DFT results

Task: estimate the r2SCAN+D3(BJ) result for TiSnPtS6 [#146] ((0001)-plane biaxial strain: +1.2%).
Answer: volume 21.0 Å³/atom

Q: What does r2SCAN+rVV10 give for Tl2MnCl5Br [I4mm]?
A: The volume is 25.4 Å³/atom.

Q: What does r2SCAN+rVV10 give for ScGeSbTe4 [#160] ((0001)-plane biaxial strain: +3%)?
A: The volume is 31.0 Å³/atom.

Task: estimate the vdW-DF-cx result for Mg2SnS3O [Cm].
Answer: volume 21.3 Å³/atom

Task: estimate the PET-MAD-S 1.6 (machine-learned potential) result for LaAuZn2Ge [#42].
Answer: volume 20.0 Å³/atom

Task: estimate the DFT-LDA result for HfZrSnC [P-3m1].
Answer: volume 16.9 Å³/atom

Task: estimate the HSE06 hybrid DFT result for ZnMoO4 [P2/c] (+3% uniaxial strain along [001]).
Answer: volume 11.1 Å³/atom
When unstrained ZnMoO4 (P-1) is measured, the volume is 14.27 Å³/atom (diffraction).

Task: estimate the DFT (PBEsol) result for MoGaSb [#107].
Answer: volume 16.9 Å³/atom

Q: What does HSE06 hybrid DFT give for BaTa2O6 [#162]?
A: The volume is 15.7 Å³/atom.

Task: estimate the DFT (PBEsol) result for In4Al4PAs7 [#160].
Answer: volume 25.1 Å³/atom

Q: What does AM05 give for NiCuAl2 [P4/mmm]?
A: The volume is 12.2 Å³/atom.

Q: What does MACE-MPA-0 (machine-learned potential) give for NiGe2 [#225]?
A: The volume is 16.1 Å³/atom.

Task: estimate the HSE06 hybrid DFT result for CsCl-type PdCu.
Answer: volume 13.5 Å³/atom
Experimentally, it has a volume of 13.34 Å³/atom (diffraction).

Task: estimate the SevenNet-l3i5 (machine-learned potential) result for wurtzite CdO [P63mc].
Answer: volume 17.1 Å³/atom
Experimentally, CdO (Fm-3m) has a volume of 12.94 Å³/atom (diffraction).

Q: What does DFT (PBEsol) give for Zr3MoRu2 [P4/mmm]?
A: The volume is 17.2 Å³/atom.

Q: What does PBEsol+D3(BJ)-ATM+SOC give for rutile SnO2 [#136] ((100)-plane biaxial strain: +0.75%)?
A: The volume is 12.1 Å³/atom.
When unstrained SnO2 (P42/mnm) is measured, the volume is 11.92 Å³/atom (diffraction).

Task: estimate the AM05 result for AgHg2BTe4 [#82].
Answer: volume 29.1 Å³/atom

Q: What does optB86b-vdW give for CaNiSi2 [#166]?
A: The volume is 17.3 Å³/atom.

Task: estimate the DFT (PBEsol) result for Gd3Pd2Rh4In3 [#44].
Answer: volume 18.2 Å³/atom

Q: What does DFT (PBEsol) give for In4As2PSb [#82]?
A: The volume is 28.9 Å³/atom.

Task: estimate the DFT (PBEsol) result for Cd2Zn3S2Se3 [#44] ([010] axis strained uniaxially by -1.5%).
Answer: volume 23.0 Å³/atom

Task: estimate the rMS-RPBEl result for Au3In [Pmmn] (at 9 GPa).
Answer: volume 17.1 Å³/atom
In the lab, Au3In (Pmmn) at ambient pressure shows a volume of 17.98 Å³/atom (diffraction).

Task: estimate the rVV10 result for Ti3Se2S4 [C2/m] (at 1 GPa).
Answer: volume 20.1 Å³/atom

Q: What does DFT (PBEsol) give for Ni2PdS4 [Cmmm] (at 6 GPa)?
A: The volume is 14.1 Å³/atom.

Q: What does PET-OMat-S (machine-learned potential) give for In2Al2P3As [#42]?
A: The volume is 24.1 Å³/atom.

Q: What does N12 give for ordered Sc0.5Al0.5N [#123]?
A: The volume is 9.7 Å³/atom.

Task: estimate the DFT (PBEsol) result for In5N3P2 [R3m].
Answer: volume 19.0 Å³/atom

Task: estimate the r2SCAN+rVV10 result for rutile TiO2.
Answer: volume 10.4 Å³/atom
Measurements on it find a volume of 10.41 Å³/atom (diffraction).

Task: estimate the r2SCAN meta-GGA result for TiCd2 [#191].
Answer: volume 19.7 Å³/atom

Task: estimate the r2SCAN meta-GGA result for Nb3MoW2Ru3Ni3 [#2].
Answer: volume 14.3 Å³/atom

Q: What does r2SCAN meta-GGA give for Y3Rh2Ag [#123] ((001)-plane biaxial strain: -0.75%)?
A: The volume is 21.1 Å³/atom.

Q: What does vdW-DF2 give for LuMn2Sb2 [P-3m1]?
A: The volume is 25.4 Å³/atom.